First-principles data

mercury indium iodide (Hg$_{3}$InI$_{4}$) (space group Cmcm)
functional: r2SCAN+rVV10
ΔE$_{f}$: -0.3 eV atom⁻¹

terbium indium carbide (Tb$_{3}$InC) (space group Pm$\bar{3}$m)
functional: r²SCAN
bulk modulus B$_{0}$: 82 GPa

silver cadmium aluminum sulfide (AgCd$_{2}$AlS$_{4}$) (space group I$\bar{4}$2m)
functional: G0W0 with spin-orbit coupling
calculated E$_{g}$: 2.8 eV

barium silver mercury oxide (BaAg$_{2}$Hg$_{2}$O$_{4}$) (space group P4/nbm), (001) face
functional: r²SCAN
surface energy per unit area: 0.7 J m⁻²

zinc-blende BN
functional: r2SCAN+rVV10
V/N: 6 A^3/atom
lab value: volume 5.91 Å³/atom (diffraction)

yttrium iron gallium carbide (YFe$_{2}$GaC) (space group Cmcm)
functional: r²SCAN
shear modulus μ: 56 GPa
Young's modulus of elasticity: 147 GPa

MnCoNiSn intermetallic (space group P4/nmm)
functional: r²SCAN
ΔE$_{f}$: -0.2 eV atom⁻¹

Sr3Ga8Sn(SeO3)16 (space group P1)
functional: HSE06
V/N: 14 A^3/atom

Ag$_{2}$SnSe$_{2}$S (space group Cmc2$_{1}$)
functional: HSE06+D3
V/N: 25 A^3/atom

thorium palladium antimonide (Th$_{2}$Pd$_{2}$Sb) (space group P4/mbm)
functional: r²SCAN
D$_{calc}$: 11.07 g/cm^3
decomposition energy (negative if stable): 30 meV atom⁻¹
cohesive energy of the solid: 5.48 eV atom⁻¹
Fermi-level density of states: 0.61 per eV per atom

Cs2HfI6 (space group Fm-3m)
functional: r²SCAN
shear modulus μ: 6 GPa
Young's modulus of elasticity: 14 GPa

nickel indium germanide (Ni$_{2}$InGe) (space group P2$_{1}$/m), (10$\bar{1}$) face, non-spin-polarized
functional: r²SCAN
electron work function: 4.3 eV

CuHg2AlSe4 (space group I-4)
functional: r2SCAN+rVV10
V/N: 25 A^3/atom

IrSe2 (space group Pnma)
functional: r²SCAN
total magnetic moment per atom: 0.0 μB per atom

hafnium telluride (HfTe$_{5}$) (space group Cmcm), scheme: MBD-FI, parts: layers
functional: HSE06+MBD-FI (on r2SCAN+rVV10's structures)
HSE06 exfoliation energy per unit area with many-body dispersion (MBD-FI): 13.8 meV/Å²

Y3HfGa12 (space group P4/mmm)
functional: r²SCAN
total magnetic moment per atom: 0.0 μB per atom

palladium zinc arsenide (Pd$_{5}$Zn$_{2}$As) (space group Pbam), (120) face
functional: r²SCAN
surface energy per unit area: 1.2 J m⁻²

zinc molybdenum oxide (ZnMo$_{2}$O$_{4}$) (space group Ima2), (101) face
functional: r²SCAN
surface energy per unit area: 1.5 J m⁻²

mercury zinc sulfide (Hg$_{3}$ZnS$_{4}$) (space group P$\bar{4}$3m)
functional: r²SCAN
bulk modulus B$_{0}$: 63 GPa

indium titanium oxide (In$_{2}$Ti$_{2}$O$_{7}$) (space group C2/m)
functional: r2SCAN+rVV10
D$_{calc}$: 4.86 g/cm^3
decomposition energy (negative if stable): 56 meV atom⁻¹
cohesive energy of the solid: 5.83 eV atom⁻¹

barium calcium titanium oxide (Ba$_{2}$CaTi$_{3}$O$_{9}$) (space group P4/mmm)
functional: r2SCAN+rVV10
V/N: 12 A^3/atom

Zr$_{3}$GeO$_{8}$ (space group I$\bar{4}$2m)
functional: HSE06
calculated E$_{g}$: 5.7 eV

Sc$_{4}$Se$_{5}$S (001) (space group C2/m)
functional: r2SCAN+rVV10
surface energy per unit area: 0.6 J m⁻²

MgNiGeO4 (space group Imma), (110) surface
functional: r2SCAN+U
surface energy per unit area: 1.9 J m⁻²

lithium samarium oxide (LiSmO$_{2}$) (space group P2$_{1}$/c)
functional: HSE06
remark: 4f levels left out
calculated smallest valence-to-conduction band separation at the same k-point: 5.53 eV

monoclinic wolframite ScNbO$_{4}$, F interstitial defect
functional: r²SCAN
effective volume of one added fluorine atom: 0.6 Å^3
change in total magnetization of the cell upon insertion of one F atom: 1 Bohr magnetons

titanium germanide (Ti$_{2}$Ge) (space group P$\bar{6}$2m), (11$\bar{2}$1) face
functional: RPBE
energy of hydrogen adsorption with the revised Perdew–Burke–Ernzerhof (RPBE) functional: -1.20 eV
energy of adsorption of OH (GGA-RPBE): -2.45 eV
ΔE(*H) − ΔE(*OH) (GGA-RPBE): 1.25 eV

titanium iridium boride (Ti$_{11}$IrB$_{24}$) (space group R$\bar{3}$m)
functional: r²SCAN
V/N: 9 A^3/atom

TlHoTe2 (space group R-3m), (0001) surface
functional: r2SCAN+rVV10
surface energy per unit area: 0.3 J m⁻²

Mn3GeC (space group Pm-3m)
functional: r²SCAN
D$_{calc}$: 6.48 g/cm^3
decomposition energy (negative if stable): 53 meV atom⁻¹
cohesive energy of the solid: 4.33 eV atom⁻¹
Fermi-level density of states: 0.67 per eV per atom

hafnium titanium nitride (Hf$_{2}$TiN) (space group P6$_{3}$/mmc)
functional: r²SCAN
D$_{calc}$: 10.75 g/cm^3
decomposition energy (negative if stable): 146 meV atom⁻¹
cohesive energy of the solid: 6.49 eV atom⁻¹
Fermi-level density of states: 0.83 per eV per atom

Sc4Bi3Se (space group R-3m)
functional: r²SCAN
calculated E$_{g}$: 0.0 eV